First-principles data

Task: estimate the r2SCAN+rVV10 + spin-orbit coupling result for interstitial Co inside the layer in free-standing monolayer 1T-SnS2 (remark: the same atoms are lower as another defect; a charge between them is left out, and may be lower; such values missed their lab check).
Answer: (+2/0) defect level above the top of the valence band 0.61 eV, (+2/0) defect level below the bottom of the conduction band 1.35 eV and absolute (+2/0) transition level (vacuum level = 0) -6.50 eV

Task: estimate the r2SCAN on r2SCAN+rVV10 geometries result for a surface Ti atom (bonded to 5 N, and to N of the adsorbate; 0.1 Å below the adsorbate-free surface's top heavy atom; one of 2 alike) beside intact adsorbed N2H4 on bare TiN(100) (coverage 0.86 per nm²) (remark: the hole is probably overscreened in this small cell).
Answer: Ti Bader charge (core-hole state, incl. hole charge) 1.47 e

Q: What does DD-RSH-CAM give for a H_i center in rhombohedral TiBaO3 [R3m] (remark: a lower state may be missing; not checked against measurements)?
A: The (+1/0) defect level above the top of the valence band is 3.86 eV and the donor ionization energy (+1/0) is 1.44 eV.

Q: What does PBEsol on rescaled r2SCAN geometries give for a suspended 1 nm diameter [100]-oriented nanowire of Ir [Fm-3m] (21 atoms per repeat) (remark: this method missed its lab check on elements' work functions)?
A: The electron work function is 5.22 eV.

Q: What does rev-vdW-DF2 give for an adlayer of atomic B on Ru(10-15) (1.35 nm² cell)?
A: The work function Φ at 0.7 nm⁻² is 4.93 eV, the mean Bader partial charge summed over each adsorbate, at 0.7 adsorbates per square nanometer is -0.12 e, the work function Φ at 3.0 nm⁻² is 5.07 eV and the mean Bader partial charge summed over each adsorbate, at 3.0 adsorbates per square nanometer is 0.01 e.

Q: What does r2SCAN give for SnHf2C MAX phase?
A: The unit-cell parameter a is 3.332 Å and the c is 14.417 Å.
When it is measured, a = 3.32, c = 14.388 Å.

Q: What does DD-PBE0 give for nitrogen incorporated in place of oxygen in an amorphous oxide of In, Ga and Zn in the atomic ratio 2:1:2 (mean over sites, Fermi level at the conduction band minimum, against ½N2 and ½O2) (remark: a learned potential made the glass; not checked against measurements, and a related check on crystals missed)?
A: The E_f (q = +1) is 5.67 eV and the E_f (q = -1) is 3.62 eV.

Q: What does ωB97M-V//ωB97X-D3(BJ) give for the ligand redistribution WO2Cl2(g) + Si2H6(g) → WH(O)2Cl(g) + SiH3SiH2Cl(g)?
A: The Eckart transmission coefficient for the highest-energy transition state at 100 °C is 1, the Eckart transmission coefficient for the highest-energy transition state at 200 °C is 1, the Eckart transmission coefficient for the highest-energy transition state at 300 °C is 1 and the Eckart transmission coefficient for the highest-energy transition state at 400 °C is 1.

Task: estimate the r2SCAN result for a Rh_Si center in β-Si3N4 [P6_3/m] (remark: the spin is unsure).
Answer: local magnetic moment on the Rh atom in charge state 0, within its PAW sphere 0.57 Bohr magnetons, local magnetic moment on the Rh atom in charge state -1, within its PAW sphere 1.23 Bohr magnetons, local magnetic moment on the Rh atom in charge state -2, within its PAW sphere 2.04 Bohr magnetons and local magnetic moment on the Rh atom in charge state -4, within its PAW sphere 0.63 Bohr magnetons

Q: What does PBE0-D3(BJ)//ωB97X-D3(BJ) give for gas-phase HCl activation by IrH(CO)3 through oxidative addition to yield IrH2Cl(CO)3 (remark: the same calculation in ωB97M-V missed its lab check on activation energies)?
A: The ΔH‡ (298 K, singlet path, vs. separated reactants) is 30.4 kJ/mol.

Q: What does ωB97X-D3(BJ) give for the Hf(CH3O)4 + AlH3 → HfH(CH3O)3 + AlH2(CH3O) TS (ligand exchange, gas phase) (singlet path, step 2 of 2)?
A: The magnitude of the imaginary vibrational frequency is 95 cm-1, the r(Hf–Al) for the extra bond linking the two reactants is 2.87 Å, the Mayer bond order of the extra hafnium–aluminum bond connecting the two reactant fragments is 0.37, the r(Hf–H) for the extra bond linking the two reactants is 2.09 Å, the Mayer bond order of the extra hafnium–hydrogen bond connecting the two reactant fragments is 0.35 and the sum of Hirshfeld atomic charges Σq over the fragment from reactant 1 is -0.04 e.

Task: estimate the B3LYP-D4/C-PCM result for the second transition state in the aqueous cleavage of the Ga-As bond of Ga(OH)2(H2O)-AsH2 (a cluster model of GaAs) by acid hydrolysis with H3O⁺ (6 further explicit waters, etchant at 1 mol/L, hydrolysis; at this point: Ga-As breaks).
Answer: Ga–As distance to the leaving group 3.125 Å and magnitude of the imaginary vibrational frequency 48 cm-1